How well do first-principles methods describe AgInTe2 (I-42d)?

Cohesive energy. Calculations give 3.03 eV/atom with r2SCAN+rVV10, 2.83 eV/atom with r2SCAN meta-GGA and 2.71 eV/atom with DFT (PBE). In the lab it is 2.68 eV per atom (heat of atomization).

Direct gap. Calculations give 0.54 eV with r2SCAN meta-GGA, 1.39 eV with HISS, 0.05 eV with DFT (PBE), 0.99 eV with HSE06, on the r2SCAN+rVV10 structure, 1.14 eV with PBEsol-1/2, on the r2SCAN+rVV10 structure, 3.22 eV with CAM-B3LYP, on the r2SCAN+rVV10 structure, 0.08 eV with DFT (PBEsol), 1.07 eV with TASK, on the r2SCAN+rVV10 structure, 0.85 eV with HSE06@PBE, 0.17 eV with PBEsol+D3(BJ), 1.21 eV with QSGW with the vertex, 0.90 eV with GW (G0W0 from r2SCAN), 1.09 eV with GW (G0W0 from HSE06) and 0.99 eV with HSE06 hybrid DFT. Measurements give 1.12 eV (smallest direct gap, 300 K, absorption).

Electronic dielectric constant. Calculations give 10.2 with r2SCAN+rVV10 with independent particles and r2SCAN+rVV10's gap, on the r2SCAN+rVV10 structure, 9.04 with r2SCAN+rVV10 shifted to the HSE06 gap, 9.04 with r2SCAN+rVV10 with independent particles and HSE06's gap, on the r2SCAN+rVV10 structure, 9 with r2SCAN+rVV10 with independent particles and G0W0's gap, on the r2SCAN+rVV10 structure and 9.75 with r2SCAN meta-GGA. In the lab it is 6.48 (300 K, E perpendicular to [111]) and 11.9 (298 K).

Density. Calculations give 5.85 g/cm³ with r2SCANh, 6.04 g/cm³ with HSEsol, 5.661 g/cm³ with DFT (PBE), 6.14 g/cm³ with HSE06+D3, 5.82 g/cm³ with r2SCAN meta-GGA, 5.8 g/cm³ with HSE06 hybrid DFT, 5.93 g/cm³ with r2SCAN+rVV10, 6.011 g/cm³ with DFT (PBEsol) and 6.197 g/cm³ with DFT-LDA. In the lab it is 6.12 g/cm³ (chalcopyrite, X-ray) and 6.05 g/cm³ (chalcopyrite, 298 K).

Bulk modulus. Calculations give 42 GPa with r2SCAN meta-GGA, 44.07 GPa with r2SCAN+D3(BJ), 45 GPa with r2SCAN+rVV10, 42.75 GPa with PET-MAD-S 1.6+D3(BJ) (machine-learned potential), 35.59 GPa with PET-OMat-S (machine-learned potential), 43.94 GPa with WC, 35.04 GPa with SevenNet-l3i5 (machine-learned potential), 40.46 GPa with PET-MAD-S 1.6 (machine-learned potential), 46.17 GPa with SOGGA, 52.54 GPa with DFT-LDA, 36.65 GPa with DFT (PBE), 49.39 GPa with PET-OMAD-S+D3(BJ) (machine-learned potential), 44.47 GPa with DFT (PBEsol) and 38.91 GPa with SevenNet-l3i5+D3(BJ) (machine-learned potential). Experiment gives 29.6 GPa (chalcopyrite) and 34.01 GPa (powder).

Lattice constant c. Calculations give 12.82 Å with PBE0, 13 Å with DFT (PBE), 13.3 Å with BLYP, 12.77 Å with DFT (PBEsol), 12.76 Å with r2SCAN0, 12.82 Å with HSE06 hybrid DFT, 13.06 Å with B3LYP, 12.74 Å with r2SCAN+D3, 12.63 Å with DFT-LDA, 12.87 Å with vdW-DF3-opt2, 12.84 Å with r2SCAN meta-GGA, 13.39 Å with vdW-DF2, 12.77 Å with MS2 and 12.71 Å with revPBE+D3. Measurements give 12.59 Å (chalcopyrite, 298 K), 12.64 Å (chalcopyrite, polycrystal, X-ray powder diffraction) and 12.56 Å (chalcopyrite).